Calculated properties

- Al2AsSb [P3m1], -1% uniaxial strain along [1-100]: DFT-LDA length of lattice vector a 4.123 Å, c 13.71 Å, mass per unit volume 4.096 g/cc, average nearest-neighbor distance 2.512 Å, smallest first-neighbour distance of arsenic 2.456 Å, longest As bond length in the first coordination shell 2.507 Å
- NbSbBr [P3m1], +1% biaxial strain in the (0001) plane: PBE+D3(BJ) length of lattice vector a 3.276 Å, c 7.543 Å, mass per unit volume 6.978 g/cc, average nearest-neighbor distance 2.743 Å, smallest first-neighbour distance of antimony 2.963 Å, longest Sb bond length in the first coordination shell 3.276 Å
- Te2V2O9 [Fdd2], +1.5% biaxial strain in the (001) plane: DFT (PBEsol) length of lattice vector a 6.854 Å, cell length b 28.42 Å, c 7.006 Å, mass per unit volume 4.878 g/cc, average nearest-neighbor distance 1.785 Å, smallest first-neighbour distance of tellurium 1.892 Å; vs expt.: Te2V2O9 (Fdd2): a = 6.794, b = 28.01, c = 7.218 Å (diffraction, on the paper's own axes)
- body-centered tetragonal Sn [I4/mmm]: DFT (r2SCAN) length of lattice vector a 3.530 Å, c 4.378 Å, mass per unit volume 7.226 g/cc, average nearest-neighbor distance 3.320 Å, smallest first-neighbour distance of tin 3.320 Å, longest Sn bond length in the first coordination shell 3.530 Å; vs expt.: a = 3.182, c = 5.831 Å (diffraction); Sn (β, white, I41/amd): density = 7298 kg/m³ (298 K)
- Sn4S5Se2Te [Cm], +0.75% biaxial strain in the (001) plane: DFT (r2SCAN) length of lattice vector a 13.15 Å, cell length b 7.669 Å, c 7.579 Å, mass per unit volume 4.853 g/cc, average nearest-neighbor distance 2.638 Å, smallest first-neighbour distance of tin 2.582 Å
- ZnMg4O5 [R-3m], -1% uniaxial strain along [0001]: DFT (PBEsol) length of lattice vector a 2.994 Å, c 36.15 Å, mass per unit volume 4.305 g/cc, average nearest-neighbor distance 2.101 Å, smallest first-neighbour distance of oxygen 2.089 Å, longest O bond length in the first coordination shell 2.131 Å
- gurimite (V2Ba3O8): PBE+U length of lattice vector a 5.881 Å, c 21.43 Å; vs expt.: a = 5.78, c = 21.34 Å (single crystal, 298 K)
- Co10Mo2Gd [Immm]: PBE+U length of lattice vector a 4.678 Å, cell length b 8.437 Å, c 8.448 Å
- Zn2Mg6Te7Se [Imm2], -1.5% biaxial strain in the (001) plane: DFT (PBEsol) length of lattice vector a 8.276 Å, cell length b 11.17 Å, c 8.524 Å, mass per unit volume 5.261 g/cc, average nearest-neighbor distance 2.657 Å, smallest first-neighbour distance of magnesium 2.583 Å
- VTiNbO6 [Cm], +1.5% biaxial strain in the (001) plane: DFT (PBE) length of lattice vector a 14.74 Å, cell length b 3.067 Å, c 4.726 Å, mass per unit volume 4.474 g/cc, average nearest-neighbor distance 1.952 Å, smallest first-neighbour distance of oxygen 1.864 Å
- WC-type VN [P-6m2]: DFT (PBE) length of lattice vector a 2.742 Å, c 2.648 Å, mass per unit volume 6.254 g/cc, average nearest-neighbor distance 2.064 Å; vs expt.: VN (Fm-3m): density = 6.13 g/cm³ (298 K)
- Ni3FeNa4O8 [C2/m]: PBE+U length of lattice vector a 10.33 Å, cell length b 6.100 Å, c 6.416 Å, cell angle beta (conventional cell) 123.7 degrees
- Sn2CuCo [P-3m1], -0.5% biaxial strain in the (11-20) plane: DFT (r2SCAN) length of lattice vector a 3.988 Å, c 5.061 Å, mass per unit volume 8.526 g/cc, average nearest-neighbor distance 2.554 Å, smallest first-neighbour distance of cobalt 2.531 Å, longest Co bond length in the first coordination shell 2.581 Å
- HfTiSi2 [Pmmn]: DFT (PBE) length of lattice vector a 3.684 Å, cell length b 7.541 Å, c 4.718 Å, mass per unit volume 7.159 g/cc, average nearest-neighbor distance 2.622 Å
- NiSe [P42/mmc], -3% uniaxial strain along [001]: DFT (r2SCAN) length of lattice vector a 3.542 Å, c 5.887 Å, mass per unit volume 6.190 g/cc, average nearest-neighbor distance 2.303 Å, smallest first-neighbour distance of nickel 2.303 Å, longest Ni bond length in the first coordination shell 2.303 Å; vs expt.: unstrained NiSe (phase not stated): density = 7.2 g/cm³ (300 K)
- PtSmSi3 [I4mm], -1% biaxial strain in the (001) plane: DFT (PBE) length of lattice vector a 4.262 Å, c 9.821 Å, mass per unit volume 8.001 g/cc, average nearest-neighbor distance 2.554 Å, smallest first-neighbour distance of samarium 3.137 Å, longest Sm bond length in the first coordination shell 3.432 Å
- 2H-ZnS, -2% uniaxial strain along [11-20]: DFT (PBEsol) length of lattice vector a 3.787 Å, c 6.235 Å, mass per unit volume 4.239 g/cc, average nearest-neighbor distance 2.311 Å, smallest first-neighbour distance of sulfur 2.311 Å, longest S bond length in the first coordination shell 2.320 Å; vs expt.: unstrained ZnS (hexagonal, P63mc): a = 3.82, c = 6.26 Å; unstrained ZnS (wurtzite 2H, P63mc): density = 4.09 g/cm³ (X-ray density)
- Zn2NiMnTe4 [Pmm2], +2% biaxial strain in the (001) plane: DFT (PBE) (remark: doubtful) length of lattice vector a 4.404 Å, cell length b 8.758 Å, c 5.951 Å, mass per unit volume 5.461 g/cc, average nearest-neighbor distance 2.613 Å, smallest first-neighbour distance of zinc 2.676 Å
- 21R-SiC, +1.6% biaxial strain in the (0001) plane: DFT (PBEsol) length of lattice vector a 3.130 Å, c 52.72 Å, mass per unit volume 3.126 g/cc, average nearest-neighbor distance 1.894 Å, smallest first-neighbour distance of carbon 1.892 Å, longest C bond length in the first coordination shell 1.911 Å; vs expt.: unstrained SiC (21R, R3m): a = 3.08, c = 52.89 Å; unstrained SiC (phase not stated, 6-layer polytype): density = 3.22 g/cm³ (ceramic, hot-pressed armor grade SiC-N, mixed 6H, 15R, 3C polytypes)
- In [Im-3m]: DFT (PBEsol) length of lattice vector a 3.721 Å, mass per unit volume 7.401 g/cc, average nearest-neighbor distance 3.223 Å, minimum nearest-neighbour distance for In 3.223 Å; vs expt.: In (face-centred tetragonal, I4/mmm): density = 7.3 g/cm³ (293 K)
- Cr3BiLi4O8 [R-3m]: PBE+U length of lattice vector a 6.226 Å, c 14.86 Å
- antifluorite Rb2S [Fm-3m]: DFT (PBEsol) length of lattice vector a 7.679 Å, mass per unit volume 2.978 g/cc, average nearest-neighbor distance 3.325 Å, smallest first-neighbour distance of sulfur 3.325 Å, longest S bond length in the first coordination shell 3.325 Å; vs expt.: a = 7.65 Å (antifluorite), density = 2.91 g/cm³ (cubic, 298 K)
- PdN6H12O4 [C2/m], +1.2% biaxial strain in the (001) plane: r2SCAN+rVV10 length of lattice vector a 10.43 Å, cell length b 7.071 Å, c 5.896 Å, mass per unit volume 2.222 g/cc, average nearest-neighbor distance 1.120 Å, smallest first-neighbour distance of hydrogen 1.017 Å
- Ir3Fe [Pm-3m]: DFT (PBE) (remark: not the ground state) length of lattice vector a 3.825 Å, mass per unit volume 18.77 g/cc, average nearest-neighbor distance 2.705 Å; vs expt.: a = 3.792 Å (chengdeite), density = 19.3 g/cm³ (chengdeite, X-ray density)
- WSSe [P-6m2], +1.6% biaxial strain in the (0001) plane: PBE+D3(BJ) length of lattice vector a 3.264 Å, c 24.75 Å, mass per unit volume 8.573 g/cc, average nearest-neighbor distance 2.472 Å, smallest first-neighbour distance of selenium 2.531 Å, longest Se bond length in the first coordination shell 2.538 Å
- FePt [R-3m]: DFT (PBE) length of lattice vector a 2.728 Å, c 13.14 Å, mass per unit volume 14.76 g/cc, average nearest-neighbor distance 2.698 Å, smallest first-neighbour distance of iron 2.698 Å, longest Fe bond length in the first coordination shell 2.728 Å; vs expt.: FePt (tetraferroplatinum, tetragonal, P4/mmm): density = 15.16 g/cm³
- ZnSn2CuO4 [P4mm]: rev-vdW-DF2 length of lattice vector a 3.861 Å, c 8.932 Å, mass per unit volume 5.367 g/cc, average nearest-neighbor distance 2.049 Å
- Au2In3Sb [R3m], +2% biaxial strain in the (0001) plane: DFT (PBEsol) length of lattice vector a 4.727 Å, c 22.58 Å, mass per unit volume 9.807 g/cc, average nearest-neighbor distance 2.822 Å, smallest first-neighbour distance of gold 2.786 Å, longest Au bond length in the first coordination shell 2.926 Å
- Cu2NiCo3 [Cm], -1% uniaxial strain along [010]: DFT (PBE) length of lattice vector a 13.13 Å, cell length b 2.479 Å, c 4.369 Å, mass per unit volume 8.949 g/cc, average nearest-neighbor distance 2.440 Å, smallest first-neighbour distance of cobalt 2.412 Å
- B2 AlRu [Pm-3m], at 12 GPa: DFT (r2SCAN) length of lattice vector a 2.934 Å, mass per unit volume 8.416 g/cc, average nearest-neighbor distance 2.541 Å, smallest first-neighbour distance of ruthenium 2.541 Å, longest Ru bond length in the first coordination shell 2.541 Å, volumetric change -4.727 %; vs expt.: AlRu (Pm-3m) at ambient pressure: a = 2.992 Å (quoted from Fleischer et al.); AlRu (CsCl type (B2), Pm-3m) at ambient pressure: density = 7.87 g/cm³ (theoretical density)
- GaInAsBi [P3m1], +2% biaxial strain in the (11-20) plane: DFT-LDA length of lattice vector a 4.371 Å, c 7.265 Å, mass per unit volume 6.583 g/cc, average nearest-neighbor distance 2.576 Å, smallest first-neighbour distance of indium 2.645 Å, longest In bond length in the first coordination shell 2.914 Å
- tetragonal WSi2 [I4/mmm], -3.6% uniaxial strain along [001]: DFT (PBE) length of lattice vector a 3.249 Å, c 7.581 Å, mass per unit volume 9.963 g/cc, average nearest-neighbor distance 2.520 Å, smallest first-neighbour distance of tungsten 2.534 Å, longest W bond length in the first coordination shell 2.618 Å; vs expt.: unstrained WSi2 (C11b, I4/mmm): a = 3.2, c = 7.81 Å; unstrained WSi2 (I4/mmm): density = 9.9 g/cm³ (300 K)